Simulation summary

Al1 Ga5 N6 (space group No. 8), 5 GPa by PBE -> volume 11.3 Å³ per atom
Th3Si2 (space group P4/mbm) by PBEsol -> volume 24.7 Å³ per atom [observed: volume 25.50 Å³/atom (diffraction)]